[PBE0] rock-salt europium(II) selenide: calculated E_g^dir = 1.94 eV
[DD-RSH-CAM] orthorhombic vanadium(V) oxide (space group Pmmn), based on the r²SCAN-rVV10 crystal structure: calculated E_g^dir = 4.85 eV [lab value: smallest direct gap = 2.3 eV (powder, diffuse reflectance)]